When CoNi3Cu4 [R3m] is calculated with PBEsol, the min. optical phonon freq. at Γ (imag. as negative) is 51.33 cm-1.
When K2ScSbTe4 [P2/m] is calculated with mBEEF, the E_form is -1.0 eV atom⁻¹.
We ran r²SCAN on RbKMgSnTe4 [I222] and found that its ρ is 4.477 g/cc, its mean distance to the closest neighbouring atom is 3.012 Å, its a is 7.353 Å, its cell parameter along the b axis is 8.848 Å, its lattice constant c is 8.871 Å and its K–neighbour distance averaged over the 10 closest atoms is 3.750 Å.
We ran LAK on ordered Ga0.8Al0.2As0.2Sb0.8 [R3m] (remark: doubtful: it includes the strain energy of another functional's geometry) and found that its E_form is -0.3 eV atom⁻¹.
We ran r²SCAN on the (110) surface of Ag9Cu [P4/m] (13.5 Å film) and found that its mean density of states in a window of roughly ±0.2 eV centred on EF is 0.274 states/eV per atom.
We ran SevenNet-l3i5 (machine-learned potential) on a F atom occupying an O lattice site (site 1 of 4) in MgSiO3 [Imm2] (1 in 18) and found that its ΔE_sub is 0.1 eV.
When a Ga atom occupying a Sn lattice site in K2SnHfSe4 [P2/m] (1 in 4) is calculated with r²SCAN, the a is 7.275 Å, the cell parameter along the b axis is 4.056 Å, the lattice constant c is 7.817 Å, the average of the 6 shortest interatomic distances from the doping site is 2.831 Å and the relative change in volume per atom is -1.927 %.
When ZrVTe4 [P2/m] is calculated with TM (remark: doubtful: it includes the strain energy of another functional's geometry), the E_form is -0.6 eV atom⁻¹.
We ran r²SCAN+SOC on the (100) surface of AuTlS2 [P4/mbm] (3.7 Å film) and found that its surface energy is 0.2 J/m^2.
When CaO2 [Immm] is calculated with MACE-MPA-0 (machine-learned potential), the modulus of rigidity (Hill average) is 42.44 GPa, the Young's modulus E in the Hill approximation is 110.9 GPa, the Poisson's ratio from the Hill-averaged bulk and shear moduli is 0.306, the longitudinal acoustic velocity (polycrystalline average) is 7.075 km/s, the transverse wave speed cT in a polycrystalline solid is 3.738 km/s and the elastic-constant Debye temperature TD is 527.3 K.
When a Te atom occupying a Zn lattice site (site 1 of 2) in α-Zn3V2O8 (1 in 6) is calculated with HSE06 (remark: doubtful), the calculated widest band gap in the vicinity of the Fermi level is 1.408 eV. In experiments on undoped Zn3V2O8 (Cmce), the band gap is 2.96 eV (powder, UV-vis absorption edge with integrating sphere).
We ran HSE06 on GeSb2Te4 [R3m] (remark: doubtful) and found that its calculated widest band gap in the vicinity of the Fermi level is 0.578 eV and its calculated ε(lowest unoccupied) − ε(highest occupied) is 0.578 eV.
We ran HSE06 on a film with its surfaces parallel to the (110) planes of Zr3Ti2Zn (about 9 Å thick, with Mn for the outermost Ti) and found that its calculated VBM–CBM gap is 0.0 eV.
We ran rVV10 on a sheet of TaCoTe2 [P21/c] (1 layer) and found that its E_form is -0.1 eV atom⁻¹.
When a neutral La-on-Cu antisite (4-fold site) in CaLa2Cu4Si4 [Immm] (33-atom cell) is calculated with HSEsol, the mean density of states in a window of roughly ±0.4 eV centred on EF is 0.366 states/eV per atom.
When neutral antisite Ir on the Ga sublattice in Ir2Zn2Ga [P4/mbm] (30-atom cell) is calculated with OFR2, the mean density of states in a window of roughly ±0.4 eV centred on EF is 0.338 states/eV per atom.
When HfZrCu3 [Cmcm] is calculated with optB88-vdW (remark: doubtful: it includes the strain energy of another functional's geometry), the E_form is -0.2 eV atom⁻¹.
When an Al atom occupying a Ge lattice site in ordered Mg2IrGe0.5Si0.5 [P-6m2] (1 in 4) is calculated with r²SCAN, the a is 4.220 Å, the lattice constant c is 8.804 Å, the average of the 3 shortest interatomic distances from the doping site is 2.461 Å and the relative change in volume per atom is 0.148 %.
When the (110) surface of TiTa2Mo3 [P4/mmm] (9.0 Å film) is calculated with v2-sregTM, the work function is 4.7 eV.
We ran r²SCAN on a neutral Y interstitial in BaYB12 [P4/mmm] (28-atom cell, from the pure elements) and found that its energy of formation is 5.5 eV.
When TiNb2Ge6 [C222] is calculated with HSE06, the mean atomic volume is 16 A^3/atom.
We ran BEEF-vdW on the (101) surface of Au2Zn2In [I4/mmm] (10.7 Å film) (remark: doubtful: it includes the strain energy of another functional's geometry) and found that its surface energy is 0.7 J/m^2.
We ran PBEsol on a film with its surfaces parallel to the (0001) planes of Ni2AgIn2 (about 10 Å thick (on the ordered crystal's own axes)) and found that its mean density of states in a window of roughly ±0.2 eV centred on EF is 0.603 states/eV per atom.
When a Pb atom occupying a Sb lattice site (site 2 of 2) in RbSbS2 [P-1] (12.5% Pb) is calculated with r²SCAN, the a is 6.599 Å, the cell parameter along the b axis is 6.600 Å, the lattice constant c is 12.16 Å, the average of the 4 shortest interatomic distances from the doping site is 2.820 Å and the relative change in volume per atom is 0.747 %.